Relaxed structures from a DFT study of Ta on C's site in Si2CN4 (Aea2)

They can include metastable forms and reference structures, such as a clean host or a free molecule. Learned potentials proposed many of the starting structures, and made any amorphous part.

A periodic cell (C11N48Si24Ta, charge -1), relaxed in r2SCAN with forces of up to 0.20 eV/Å left:
84
Lattice="10.9346 0 0 5.4673 -6.963 -7.2743 5.4673 6.963 -7.2743" pbc="T T T"
C 16.423 -0.031 -14.319
N 19.19 1.03 -12.359
C 19.131 -0.157 -11.993
C 13.615 -0.038 -11.955
N 13.474 1.16 -11.973
N 13.76 -1.237 -11.874
N 19.113 -1.327 -11.741
Si 14.201 4.296 -9.763
Si 7.686 -4.126 -9.679
Si 10.464 -2.82 -9.71
Si 15.871 -2.744 -9.748
Si 11.488 2.868 -9.741
Si 16.905 2.874 -9.672
Si 8.725 4.142 -9.726
Si 13.218 -4.258 -9.647
N 16.113 -1.078 -9.616
N 10.867 -1.186 -9.471
C 10.996 0.016 -9.529
C 16.321 0.095 -9.479
N 11.119 1.217 -9.537
N 16.517 1.273 -9.296
N 11.66 -3.825 -8.973
N 17.169 -3.549 -8.983
N 8.945 -3.161 -8.968
N 14.368 -3.104 -8.977
N 7.508 3.199 -8.96
N 12.974 3.292 -8.978
N 10.235 3.783 -8.967
N 15.714 3.896 -8.955
N 5.57 -5.587 -7.314
Si 11.51 -4.179 -7.308
Si 6.018 -4.013 -7.331
Si 8.798 -2.787 -7.29
Si 14.219 -2.774 -7.296
N 13.318 1.124 -7.312
Si 13.093 2.793 -7.338
Si 7.635 2.85 -7.283
Si 10.392 4.112 -7.283
Ta 14.923 -6.475 -7.193
Si 15.784 4.22 -7.233
C 8.246 0.036 -7.058
C 13.54 -0.038 -7.132
N 11.153 -5.805 -6.993
N 8.543 -1.134 -7.038
N 7.955 1.205 -7.035
N 10.775 5.742 -7.016
N 13.726 -1.211 -6.915
N 15.652 5.799 -6.761
N 13.042 -3.829 -6.564
N 7.546 -3.694 -6.547
N 10.305 -3.214 -6.548
N 15.752 -3.009 -6.544
N 11.596 3.133 -6.535
N 6.155 3.265 -6.52
N 14.337 3.558 -6.478
N 8.884 3.768 -6.53
Si 13.189 -4.234 -4.901
Si 7.698 -4.143 -4.896
Si 10.462 -2.901 -4.864
Si 4.947 -2.788 -4.857
Si 11.447 2.746 -4.856
Si 6.018 2.814 -4.862
Si 14.188 4.005 -4.844
Si 8.717 4.103 -4.846
N 5.59 1.192 -4.676
N 10.921 -1.291 -4.586
C 10.956 -0.085 -4.626
C 5.407 0.006 -4.582
N 11.006 1.124 -4.627
N 5.181 -1.171 -4.444
N 11.671 -3.926 -4.122
N 6.189 -3.747 -4.141
N 3.45 -3.291 -4.108
N 8.956 -3.252 -4.121
N 12.979 3.041 -4.102
N 7.551 3.069 -4.082
N 4.791 3.77 -4.098
N 10.256 3.769 -4.128
N 8.288 -1.039 -2.602
N 2.876 -1.183 -2.264
C 2.708 0.012 -2.188
N 2.552 1.204 -2.07
C 8.64 -0.087 -1.799
N 8.261 1.211 -1.712

A periodic cell (C11N48Si24Ta, charge -1), relaxed in r2SCAN with forces of up to 0.12 eV/Å left:
84
Lattice="10.9346 0 0 5.4673 -6.963 -7.2743 5.4673 6.963 -7.2743" pbc="T T T"
C 16.417 -0.023 -14.281
C 19.612 -0.183 -12.373
N 19.234 1.1 -12.394
C 13.618 -0.072 -11.891
N 13.473 1.124 -11.922
N 13.772 -1.271 -11.79
N 19.227 -1.187 -11.648
Si 15.898 -2.869 -9.673
Si 10.444 -2.835 -9.67
Si 11.456 2.819 -9.695
Si 16.941 2.758 -9.699
Si 8.716 4.114 -9.696
Si 14.2 4.063 -9.747
Si 7.698 -4.159 -9.638
Si 13.181 -4.228 -9.631
C 16.436 -0.058 -9.45
C 10.999 -0.029 -9.451
N 11.12 1.172 -9.473
N 10.901 -1.231 -9.362
N 16.222 -1.241 -9.411
N 16.634 1.127 -9.414
N 15.673 3.678 -8.97
N 11.642 -3.878 -8.943
N 17.112 -3.807 -8.899
N 8.924 -3.163 -8.918
N 14.379 -3.216 -8.924
N 7.499 3.166 -8.932
N 12.949 3.222 -8.92
N 10.224 3.751 -8.921
N 15.775 5.862 -7.44
Si 11.499 -4.164 -7.254
Si 8.793 -2.765 -7.252
Si 14.207 -2.758 -7.264
Si 15.795 4.22 -7.301
Si 6.006 -4.048 -7.182
Si 13.133 2.846 -7.241
Si 7.619 2.86 -7.248
Si 10.39 4.111 -7.244
N 13.662 -1.185 -7.077
C 13.586 0.016 -7.101
N 13.483 1.21 -7.079
N 11.148 -5.796 -6.951
N 8.535 -1.111 -7.001
C 8.21 0.05 -7.01
N 7.884 1.211 -6.954
N 10.765 5.749 -7.017
Ta 14.986 -6.475 -6.926
N 5.586 -5.538 -6.627
N 13.019 -3.779 -6.544
N 7.553 -3.668 -6.498
N 10.301 -3.183 -6.516
N 15.75 -2.923 -6.517
N 11.607 3.151 -6.488
N 6.145 3.316 -6.488
N 8.886 3.753 -6.483
N 14.346 3.728 -6.447
Si 13.217 -4.295 -4.891
Si 7.669 -4.188 -4.875
Si 10.468 -2.912 -4.828
Si 4.934 -2.782 -4.807
Si 5.981 2.831 -4.842
Si 11.496 2.76 -4.811
Si 8.731 4.074 -4.796
Si 14.185 4.183 -4.779
N 5.55 1.199 -4.71
C 10.98 -0.086 -4.575
C 5.385 0.015 -4.569
N 11.13 1.112 -4.592
N 10.822 -1.282 -4.501
N 5.209 -1.164 -4.368
N 11.681 -3.915 -4.114
N 6.188 -3.745 -4.083
N 3.434 -3.262 -4.081
N 8.944 -3.306 -4.113
N 7.544 3.025 -4.057
N 10.254 3.708 -4.067
N 4.798 3.781 -4.054
N 12.995 3.123 -4.047
N 8.25 -1.218 -2.513
N 2.87 -1.221 -2.172
C 8.214 -0.071 -2.192
C 2.753 -0.019 -2.158
N 2.66 1.183 -2.1
N 8.216 1.104 -1.762

A periodic cell (C11N48Si24Ta, charge -2, atomic moments summing to 0.6 μB), relaxed in r2SCAN with forces of up to 0.22 eV/Å left:
84
Lattice="10.9346 0 0 5.4673 -6.963 -7.2743 5.4673 6.963 -7.2743" pbc="T T T"
C 16.414 -0.04 -14.294
C 19.345 -0.005 -12.303
N 13.426 1.117 -11.977
N 13.72 -1.278 -11.858
N 19.23 -1.209 -11.85
C 13.572 -0.081 -11.95
N 19.026 1.143 -11.807
Si 14.192 4.215 -9.764
Si 7.672 -4.094 -9.7
Si 10.469 -2.85 -9.71
Si 15.846 -2.764 -9.735
Si 11.47 2.826 -9.734
Si 16.933 2.853 -9.706
Si 8.734 4.176 -9.711
Si 13.209 -4.332 -9.633
N 16.032 -1.097 -9.561
C 10.985 -0.02 -9.492
C 16.349 0.061 -9.498
N 11.124 1.18 -9.487
N 10.86 -1.22 -9.426
N 16.632 1.224 -9.369
N 11.657 -3.865 -8.958
N 17.146 -3.571 -8.967
N 8.95 -3.197 -8.962
N 14.365 -3.188 -8.965
N 7.508 3.235 -8.954
N 12.969 3.223 -8.98
N 10.237 3.761 -8.957
N 15.697 3.791 -8.976
Si 11.518 -4.193 -7.278
Si 5.956 -3.973 -7.297
Si 8.783 -2.832 -7.291
Si 14.19 -2.798 -7.292
Si 7.662 2.816 -7.296
Si 13.132 2.805 -7.318
Si 10.398 4.102 -7.277
Si 15.863 4.148 -7.275
N 13.449 1.156 -7.15
Ta 14.942 -6.754 -7.108
N 16.218 -5.449 -7.096
N 13.543 -1.247 -7.083
C 8.275 -0.001 -7.097
C 13.516 -0.043 -7.14
N 8.083 1.187 -7.104
N 11.118 -5.811 -6.955
N 8.481 -1.187 -7.039
N 10.776 5.731 -7.018
N 16.092 5.74 -6.926
N 7.52 -3.738 -6.553
N 13.041 -3.85 -6.53
N 10.292 -3.222 -6.546
N 15.75 -2.857 -6.541
N 6.164 3.127 -6.529
N 11.618 3.138 -6.537
N 14.36 3.659 -6.519
N 8.889 3.751 -6.521
Si 7.658 -4.182 -4.899
Si 10.424 -2.876 -4.866
Si 11.491 2.793 -4.851
Si 14.219 4.161 -4.874
Si 13.19 -4.221 -4.842
Si 4.936 -2.754 -4.834
Si 6.017 2.79 -4.849
Si 8.712 4.069 -4.836
N 10.783 -1.232 -4.629
C 10.939 -0.037 -4.629
N 5.544 1.19 -4.602
N 11.104 1.16 -4.588
C 5.432 -0.001 -4.491
N 5.282 -1.184 -4.319
N 6.15 -3.784 -4.14
N 11.656 -3.816 -4.117
N 8.92 -3.288 -4.135
N 3.422 -3.164 -4.107
N 7.561 3.018 -4.075
N 13.01 3.147 -4.115
N 4.819 3.787 -4.109
N 10.259 3.77 -4.124
N 8.277 -1.118 -2.572
N 2.94 -1.147 -2.163
C 2.695 0.035 -2.159
N 2.457 1.217 -2.107
C 8.562 -0.156 -1.755
N 8.195 1.128 -1.707

A periodic cell (C11N48Si24Ta, charge -3), relaxed in r2SCAN with forces of up to 0.25 eV/Å left:
84
Lattice="10.9346 0 0 5.4673 -6.963 -7.2743 5.4673 6.963 -7.2743" pbc="T T T"
Ta 12.226 0.039 -14.362
C 16.41 -0.01 -14.346
C 13.375 0.036 -12.428
C 19.085 -0.063 -11.882
N 18.938 1.135 -11.868
N 19.197 -1.268 -11.823
N 13.809 -1.076 -11.849
N 13.579 1.212 -11.842
Si 13.15 -4.137 -9.723
Si 10.387 -2.852 -9.719
Si 15.842 -2.752 -9.716
Si 11.435 2.826 -9.726
Si 16.956 2.846 -9.7
Si 14.193 4.12 -9.701
Si 8.718 4.315 -9.734
Si 7.615 -4.291 -9.616
N 10.7 -1.2 -9.486
C 10.903 -0.009 -9.502
N 16.071 -1.108 -9.386
C 16.418 0.042 -9.448
N 11.081 1.184 -9.442
N 16.797 1.186 -9.429
N 11.638 -3.769 -8.954
N 17.084 -3.64 -8.956
N 8.901 -3.276 -8.96
N 14.347 -3.183 -8.951
N 7.495 3.323 -8.953
N 10.223 3.793 -8.962
N 12.938 3.2 -8.943
N 15.668 3.684 -8.938
Si 11.468 -4.149 -7.283
Si 5.932 -4.042 -7.266
Si 8.737 -2.813 -7.305
Si 14.161 -2.796 -7.285
Si 13.112 2.825 -7.275
Si 7.684 2.852 -7.306
Si 10.381 4.138 -7.287
N 8.496 -1.14 -7.178
C 8.358 0.056 -7.202
N 8.261 1.257 -7.189
Si 15.919 4.081 -7.25
N 11.072 -5.774 -7.054
N 13.541 -1.221 -7.104
C 13.524 -0.016 -7.101
N 13.478 1.188 -7.04
N 5.623 5.558 -6.966
N 10.837 5.754 -7.038
N 5.463 -5.564 -6.879
N 15.694 -2.935 -6.551
N 12.99 -3.83 -6.529
N 7.47 -3.609 -6.516
N 10.251 -3.185 -6.531
N 6.132 2.93 -6.542
N 11.598 3.169 -6.51
N 14.353 3.74 -6.514
N 8.868 3.833 -6.535
Si 7.658 -4.187 -4.882
Si 4.928 -2.789 -4.855
Si 8.685 4.313 -4.859
Si 13.15 -4.175 -4.848
Si 10.382 -2.832 -4.849
Si 6.027 2.775 -4.839
Si 11.429 2.826 -4.82
Si 14.178 4.071 -4.833
N 10.783 -1.197 -4.618
C 10.882 0.005 -4.618
N 10.957 1.21 -4.577
N 5.381 -1.192 -4.526
C 5.507 0 -4.474
N 5.668 1.192 -4.358
N 6.138 -3.765 -4.11
N 11.621 -3.791 -4.114
N 3.421 -3.197 -4.113
N 8.863 -3.141 -4.11
N 12.984 3.047 -4.073
N 7.533 3.202 -4.114
N 4.782 3.754 -4.119
N 10.238 3.859 -4.12
N 3.052 -0.973 -2.517
C 8.225 -0.004 -2.182
N 8.029 1.186 -2.194
N 8.407 -1.196 -2.128
C 2.455 -0.23 -1.619
N 2.215 1.101 -1.648

A periodic cell (C11N48Si24Ta, charge -3), relaxed in r2SCAN with forces of up to 0.38 eV/Å left:
84
Lattice="10.9346 0 0 5.4673 -6.963 -7.2743 5.4673 6.963 -7.2743" pbc="T T T"
Ta 12.35 -0.185 -14.339
C 16.382 0.017 -14.277
C 13.41 -0.013 -12.364
N 19.359 -1.134 -11.954
C 19.212 0.064 -11.926
N 13.54 1.176 -11.778
N 19.057 1.261 -11.831
N 13.826 -1.113 -11.744
Si 7.669 -4.249 -9.749
Si 13.123 -4.172 -9.695
Si 15.864 -2.869 -9.689
Si 10.378 -2.834 -9.709
Si 11.374 2.849 -9.694
Si 16.929 2.752 -9.706
Si 14.176 4.083 -9.683
Si 8.624 4.343 -9.604
N 10.712 -1.182 -9.475
C 16.457 -0.08 -9.462
C 10.856 0.019 -9.472
N 16.757 1.084 -9.518
N 10.971 1.219 -9.393
N 16.207 -1.25 -9.329
N 17.093 -3.82 -8.958
N 8.88 -3.23 -8.955
N 11.62 -3.762 -8.929
N 14.353 -3.246 -8.927
N 7.473 3.186 -8.94
N 12.89 3.204 -8.937
N 15.635 3.566 -8.937
N 10.182 3.859 -8.938
Si 5.978 -4.18 -7.253
Si 11.453 -4.121 -7.253
Si 8.706 -2.834 -7.288
Si 14.192 -2.828 -7.271
Si 7.658 2.783 -7.268
Si 13.06 2.824 -7.273
Si 15.907 3.965 -7.259
Si 10.32 4.175 -7.255
N 8.405 -1.181 -7.096
N 13.748 -1.203 -7.086
C 8.341 0.02 -7.129
C 13.568 -0.013 -7.095
N 8.315 1.225 -7.115
N 13.371 1.175 -7.052
N 11.093 -5.753 -7.002
N 5.669 -5.751 -6.91
N 5.652 5.399 -6.949
N 10.759 5.787 -6.946
N 12.961 -3.763 -6.496
N 7.48 -3.691 -6.502
N 10.227 -3.165 -6.514
N 15.692 -3.119 -6.51
N 6.093 2.797 -6.52
N 11.55 3.199 -6.526
N 14.328 3.714 -6.533
N 8.812 3.818 -6.501
Si 14.195 4.162 -4.882
Si 7.634 -4.228 -4.848
Si 13.134 -4.084 -4.808
Si 4.894 -2.796 -4.828
Si 10.347 -2.817 -4.828
Si 5.993 2.746 -4.808
Si 11.424 2.862 -4.842
Si 8.656 4.271 -4.814
N 5.338 -1.186 -4.587
N 10.753 -1.183 -4.584
C 10.92 0.015 -4.619
N 11.076 1.21 -4.617
C 5.483 -0.001 -4.455
N 5.67 1.175 -4.267
N 6.092 -3.781 -4.086
N 11.585 -3.79 -4.098
N 8.827 -3.151 -4.097
N 3.348 -3.032 -4.053
N 7.497 3.173 -4.083
N 12.93 3.276 -4.117
N 4.761 3.762 -4.112
N 10.194 3.791 -4.092
N 2.666 1.089 -2.596
N 7.982 1.145 -2.157
N 8.463 -1.22 -2.09
C 8.226 -0.038 -2.146
N 2.687 -1.126 -1.657
C 2.407 0.196 -1.674

A periodic cell (C11N48Si24Ta, charge -5), relaxed in r2SCAN with forces of up to 0.27 eV/Å left:
84
Lattice="10.9346 0 0 5.4673 -6.963 -7.2743 5.4673 6.963 -7.2743" pbc="T T T"
Ta 20.53 -0.013 -14.329
C 19.382 -0.029 -12.402
C 13.741 0.109 -11.882
N 19.188 -1.222 -11.842
N 13.891 -1.09 -11.828
N 18.937 1.079 -11.811
N 13.614 1.313 -11.847
Si 13.148 -4.251 -9.731
Si 15.896 -2.864 -9.666
Si 10.413 -2.809 -9.721
Si 16.952 2.801 -9.707
Si 11.485 2.858 -9.729
Si 8.727 4.249 -9.687
Si 7.754 -4.283 -9.634
C 11.027 0.009 -9.559
N 11.312 1.179 -9.587
Si 14.243 4.327 -9.606
N 10.783 -1.166 -9.466
N 16.16 -1.209 -9.371
C 16.424 -0.033 -9.428
N 16.656 1.149 -9.397
N 11.665 -3.72 -8.979
N 8.896 -3.097 -8.959
N 7.502 3.238 -8.951
N 12.968 3.3 -8.961
N 10.213 3.66 -8.958
N 17.139 -3.788 -8.93
N 14.378 -3.267 -8.945
N 15.704 3.678 -8.939
N 10.498 -5.655 -7.455
Si 10.358 4.324 -7.353
Si 11.335 -4.255 -7.346
Si 14.114 -2.87 -7.288
Si 8.75 -2.794 -7.283
Si 7.711 2.849 -7.291
Si 13.074 2.857 -7.293
N 10.582 5.956 -7.311
Si 5.934 -4.101 -7.236
C 13.42 -0.043 -7.167
N 13.22 1.149 -7.174
N 8.296 1.251 -7.154
Si 15.907 4.046 -7.241
N 13.581 -1.242 -7.132
C 8.328 0.048 -7.097
N 8.381 -1.153 -6.983
N 5.298 -5.565 -6.869
N 5.391 5.569 -6.818
N 12.921 -3.902 -6.564
N 7.491 -3.69 -6.512
N 10.259 -3.122 -6.505
N 15.687 -2.952 -6.545
N 6.172 2.959 -6.546
N 11.607 3.355 -6.521
N 14.385 3.572 -6.496
N 8.877 3.849 -6.511
Si 13.146 -4.299 -4.862
Si 11.489 2.892 -4.859
Si 14.177 4.165 -4.854
Si 7.684 -4.024 -4.84
Si 4.867 -2.767 -4.844
Si 10.43 -2.78 -4.832
Si 6.015 2.823 -4.847
Si 8.739 4.214 -4.846
C 10.951 0.048 -4.665
N 11.015 1.249 -4.749
N 10.882 -1.156 -4.566
C 5.438 0.023 -4.501
N 5.612 1.211 -4.519
N 5.257 -1.168 -4.436
N 11.604 -3.82 -4.112
N 6.145 -3.716 -4.125
N 3.366 -3.168 -4.112
N 8.873 -3.002 -4.066
N 13.006 3.093 -4.072
N 7.518 3.249 -4.114
N 4.784 3.776 -4.109
N 10.254 3.823 -4.083
N 7.922 1.039 -2.52
N 3.044 -1.126 -2.069
N 2.766 1.169 -1.968
N 8.702 -1.061 -1.654
C 3.366 0.056 -1.603
C 8.483 0.276 -1.616
C 4.607 0.115 -0.513

A periodic cell (C11N48Si24Ta, charge -5), relaxed in r2SCAN with forces of up to 0.22 eV/Å left:
84
Lattice="10.9346 0 0 5.4673 -6.963 -7.2743 5.4673 6.963 -7.2743" pbc="T T T"
C 16.411 0.006 -14.409
Ta 10.939 0.012 -12.713
C 13.09 0.047 -12.014
C 19.728 -0.028 -12.007
N 13.91 -0.997 -11.89
N 18.897 1.008 -11.884
N 19.235 -1.26 -11.846
N 13.592 1.275 -11.849
C 10.944 0.01 -10.353
Si 10.448 -2.72 -9.804
Si 11.441 2.736 -9.804
Si 7.678 -4.13 -9.696
Si 13.156 -4.086 -9.735
Si 15.892 -2.799 -9.71
N 10.822 -1.136 -9.671
N 11.07 1.151 -9.665
Si 16.927 2.82 -9.707
Si 8.731 4.105 -9.736
Si 14.207 4.149 -9.698
N 16.275 -1.183 -9.393
C 16.409 0.012 -9.448
N 16.54 1.208 -9.373
N 11.651 -3.741 -8.977
N 8.935 -3.18 -8.981
N 14.381 -3.158 -8.954
N 7.506 3.179 -8.955
N 12.953 3.198 -8.982
N 10.236 3.758 -8.979
N 17.099 -3.768 -8.935
N 15.722 3.794 -8.936
Si 11.507 -4.136 -7.315
Si 8.808 -2.784 -7.317
Si 14.173 -2.81 -7.278
Si 7.71 2.829 -7.28
Si 13.08 2.8 -7.319
Si 10.382 4.148 -7.316
Si 5.991 -4.056 -7.2
Si 15.893 4.082 -7.201
N 11.045 -5.756 -7.138
N 13.533 -1.254 -7.075
N 8.527 -1.131 -7.055
C 13.457 -0.051 -7.111
C 8.425 0.066 -7.111
N 13.365 1.147 -7.066
N 8.334 1.267 -7.083
N 10.842 5.769 -7.136
N 5.529 -5.504 -6.614
N 15.733 -2.892 -6.57
N 6.153 2.923 -6.57
N 5.411 5.535 -6.622
N 13.026 -3.872 -6.543
N 7.549 -3.626 -6.545
N 10.305 -3.174 -6.532
N 11.583 3.186 -6.532
N 14.337 3.643 -6.544
N 8.864 3.881 -6.544
Si 13.188 -4.364 -4.856
Si 7.678 -4.126 -4.874
Si 4.882 -2.735 -4.858
Si 6.071 2.754 -4.86
Si 14.209 4.141 -4.872
Si 8.696 4.378 -4.859
Si 10.448 -2.844 -4.847
Si 11.438 2.859 -4.846
N 10.883 -1.199 -4.615
C 10.943 0.008 -4.642
N 11.002 1.215 -4.61
N 4.923 -1.062 -4.488
C 5.477 0.008 -4.527
N 6.032 1.079 -4.501
N 11.654 -3.823 -4.11
N 6.2 -3.527 -4.125
N 3.403 -3.237 -4.126
N 8.918 -3.102 -4.11
N 12.969 3.118 -4.109
N 7.55 3.252 -4.125
N 4.753 3.541 -4.124
N 10.231 3.84 -4.113
N 2.853 -1.218 -2.207
N 8.372 -1.162 -2.162
C 2.71 -0.019 -2.201
C 8.239 0.038 -2.202
N 2.571 1.18 -2.156
N 8.098 1.238 -2.206

A periodic cell (C11N48Si24Ta, charge +1), relaxed in r2SCAN with forces of up to 0.73 eV/Å left:
84
Lattice="10.9346 0 0 5.4673 -6.963 -7.2743 5.4673 6.963 -7.2743" pbc="T T T"
C 16.261 0.121 -14.317
N 13.49 -1.028 -12.3
N 19.405 -1.112 -12.03
C 19.192 0.074 -11.982
C 13.579 0.166 -11.93
N 18.987 1.262 -11.884
N 13.629 1.329 -11.676
N 15.617 -3.001 -11.404
Si 7.648 -4.11 -9.797
Si 13.126 -4.128 -9.696
Si 10.375 -2.823 -9.738
Si 15.872 -2.837 -9.68
Si 11.384 2.844 -9.676
Si 16.892 2.762 -9.745
Si 8.629 4.164 -9.686
N 16.611 1.108 -9.606
Si 14.174 4.171 -9.625
N 10.682 -1.168 -9.538
C 16.482 -0.079 -9.481
C 10.82 0.032 -9.492
N 10.951 1.231 -9.402
N 16.371 -1.271 -9.314
N 17.077 -3.907 -8.987
N 11.611 -3.741 -8.953
N 8.878 -3.253 -8.953
N 14.345 -3.151 -8.963
N 10.17 3.894 -8.968
N 7.458 3.134 -8.95
N 12.904 3.192 -8.947
N 15.647 3.614 -8.94
Si 6.117 -4.31 -7.279
Si 11.471 -4.048 -7.269
Si 8.728 -2.798 -7.29
Si 14.254 -2.828 -7.279
Si 7.639 2.71 -7.276
Si 13.024 2.791 -7.277
Si 15.871 3.866 -7.253
Si 10.277 4.266 -7.296
N 6.517 -5.96 -7.154
N 8.367 -1.162 -7.16
C 8.366 0.034 -7.109
Ta 7.153 6.249 -7.093
N 11.18 -5.71 -6.982
N 14.05 -1.157 -7.003
C 13.638 -0.018 -7.03
N 13.222 1.122 -7.01
N 8.403 1.242 -7.013
N 5.63 5.357 -6.975
N 10.32 5.958 -7.048
N 11.522 3.34 -6.551
N 8.699 3.933 -6.574
N 12.966 -3.684 -6.521
N 15.714 -3.412 -6.53
N 10.238 -3.111 -6.513
N 6.08 2.748 -6.529
N 14.312 3.663 -6.538
N 7.518 -3.659 -6.446
Si 13.112 -4.08 -4.858
Si 4.926 -2.865 -4.893
Si 11.37 2.971 -4.879
Si 8.607 4.234 -4.864
Si 14.19 4.186 -4.912
Si 7.676 -3.983 -4.783
Si 10.397 -2.694 -4.837
N 5.373 -1.239 -4.8
Si 5.955 2.684 -4.812
N 10.817 -1.065 -4.626
C 5.53 -0.069 -4.566
C 10.894 0.142 -4.642
N 10.984 1.347 -4.598
N 5.698 1.097 -4.277
N 6.122 -3.788 -4.072
N 11.593 -3.716 -4.111
N 3.376 -3.067 -4.096
N 8.874 -3.004 -4.059
N 7.453 3.235 -4.097
N 12.883 3.353 -4.137
N 4.729 3.714 -4.127
N 2.666 1.166 -2.632
C 2.639 0.025 -2.305
N 8.053 1.213 -2.179
C 8.235 0.022 -2.102
N 8.418 -1.166 -1.968
N 2.574 -1.154 -1.857

A periodic cell (C11N48Si24Ta, charge +1), relaxed in r2SCAN with forces of up to 0.34 eV/Å left:
84
Lattice="10.9346 0 0 5.4673 -6.963 -7.2743 5.4673 6.963 -7.2743" pbc="T T T"
C 16.501 -0.101 -14.316
N 19.279 1.008 -12.321
C 13.604 -0.059 -11.99
N 13.398 1.127 -12.05
N 13.801 -1.249 -11.879
C 19.206 -0.187 -11.944
N 19.162 -1.346 -11.674
Si 11.489 2.832 -9.752
Si 14.216 4.118 -9.8
Si 13.226 -4.156 -9.686
Si 10.477 -2.836 -9.687
Si 15.905 -2.752 -9.749
Si 16.924 2.851 -9.685
Si 8.742 4.135 -9.712
Si 7.69 -4.166 -9.626
N 16.166 -1.096 -9.596
N 11.172 1.176 -9.573
C 11.046 -0.024 -9.516
C 16.314 0.09 -9.477
N 10.924 -1.225 -9.418
N 16.445 1.281 -9.313
N 11.685 -3.882 -8.972
N 8.957 -3.176 -8.953
N 14.403 -3.128 -8.955
N 7.514 3.18 -8.967
N 12.985 3.258 -8.96
N 10.248 3.737 -8.961
N 15.72 3.916 -8.985
N 17.149 -3.607 -8.944
Si 11.562 -4.24 -7.298
Si 6 -3.869 -7.259
Si 8.84 -2.76 -7.285
Si 14.223 -2.714 -7.279
Si 13.134 2.783 -7.3
Si 7.612 2.861 -7.283
Si 10.411 4.05 -7.279
Si 15.742 4.326 -7.278
N 13.482 1.137 -7.235
N 15.339 5.977 -7.165
Ta 14.695 -6.233 -7.097
C 13.486 -0.054 -7.115
N 11.366 -5.896 -7.004
N 5.316 -5.363 -6.964
N 13.448 -1.258 -6.961
N 8.624 -1.093 -7.028
C 8.218 0.05 -7.043
N 7.813 1.19 -7.01
N 10.774 5.691 -7.019
N 13.161 -3.946 -6.595
N 10.351 -3.268 -6.557
N 7.558 -3.643 -6.548
N 15.785 -2.756 -6.538
N 11.625 3.086 -6.52
N 6.158 3.446 -6.531
N 14.355 3.629 -6.455
N 8.905 3.716 -6.531
Si 7.681 -4.17 -4.924
Si 13.245 -4.245 -4.88
Si 10.496 -2.949 -4.875
Si 6.011 2.873 -4.903
Si 8.756 4.098 -4.863
Si 4.968 -2.682 -4.82
N 5.573 1.241 -4.821
Si 11.465 2.698 -4.839
Si 14.189 3.969 -4.795
N 10.884 -1.333 -4.55
C 10.954 -0.128 -4.614
C 5.396 0.074 -4.584
N 11.007 1.08 -4.613
N 5.208 -1.089 -4.294
N 11.712 -3.955 -4.135
N 6.206 -3.7 -4.139
N 3.472 -3.254 -4.11
N 8.982 -3.34 -4.141
N 12.993 2.994 -4.063
N 7.558 3.079 -4.1
N 10.276 3.735 -4.118
N 4.806 3.784 -4.08
N 8.252 -1.16 -2.647
C 8.274 -0.024 -2.311
N 2.892 -1.199 -2.215
C 2.703 -0.011 -2.111
N 2.513 1.174 -1.953
N 8.327 1.155 -1.853

A periodic cell (C11N48Si24Ta, charge -2, atomic moments summing to 0.7 μB), relaxed in r2SCAN with forces of up to 0.24 eV/Å left:
84
Lattice="10.9346 0 0 5.4673 -6.963 -7.2743 5.4673 6.963 -7.2743" pbc="T T T"
Ta 12.259 0.031 -14.362
C 16.405 -0.003 -14.342
C 13.404 0.006 -12.377
C 19.081 -0.061 -11.88
N 18.939 1.138 -11.874
N 13.527 1.218 -11.903
N 19.192 -1.265 -11.814
N 13.833 -1.098 -11.838
Si 13.145 -4.139 -9.716
Si 10.393 -2.838 -9.72
Si 15.837 -2.756 -9.715
Si 11.437 2.83 -9.719
Si 16.947 2.839 -9.701
Si 14.194 4.128 -9.696
Si 8.713 4.262 -9.733
Si 7.624 -4.24 -9.626
N 10.715 -1.192 -9.483
C 10.909 -0.001 -9.497
N 16.064 -1.113 -9.396
C 16.407 0.037 -9.45
N 11.084 1.192 -9.441
N 16.772 1.185 -9.426
N 11.632 -3.769 -8.955
N 17.082 -3.643 -8.955
N 8.9 -3.245 -8.959
N 14.343 -3.178 -8.95
N 10.222 3.8 -8.961
N 12.943 3.199 -8.944
N 7.491 3.301 -8.947
N 15.673 3.696 -8.938
Si 11.462 -4.145 -7.284
Si 5.939 -4.036 -7.271
Si 8.74 -2.8 -7.3
Si 14.157 -2.793 -7.283
Si 7.679 2.84 -7.296
Si 13.118 2.83 -7.273
Si 10.384 4.143 -7.283
Si 15.924 4.078 -7.251
C 8.349 0.055 -7.175
N 8.265 1.257 -7.163
N 13.581 -1.209 -7.083
N 8.471 -1.141 -7.147
C 13.554 -0.004 -7.085
N 11.06 -5.767 -7.048
N 5.494 -5.598 -6.974
N 13.503 1.2 -7.03
N 5.681 5.543 -6.978
N 10.817 5.762 -7.035
N 12.982 -3.823 -6.532
N 7.474 -3.625 -6.523
N 10.248 -3.178 -6.529
N 15.688 -2.977 -6.543
N 6.127 2.927 -6.537
N 11.598 3.171 -6.511
N 8.86 3.845 -6.537
N 14.355 3.764 -6.52
Si 7.649 -4.155 -4.883
Si 13.14 -4.18 -4.854
Si 4.917 -2.792 -4.851
Si 8.693 4.271 -4.857
Si 10.385 -2.831 -4.848
Si 6.018 2.771 -4.836
Si 11.433 2.819 -4.824
Si 14.181 4.083 -4.837
N 10.779 -1.199 -4.606
C 10.882 0.003 -4.611
N 10.967 1.207 -4.569
N 5.345 -1.193 -4.524
C 5.491 -0.002 -4.477
N 5.659 1.188 -4.359
N 6.133 -3.767 -4.11
N 11.617 -3.796 -4.112
N 3.413 -3.206 -4.113
N 8.865 -3.154 -4.105
N 12.988 3.052 -4.077
N 7.525 3.198 -4.111
N 4.781 3.763 -4.118
N 10.238 3.848 -4.117
N 3.021 -1.023 -2.497
C 8.222 -0.002 -2.181
N 8.025 1.188 -2.189
N 8.406 -1.193 -2.129
C 2.444 -0.18 -1.717
N 2.268 1.131 -1.679
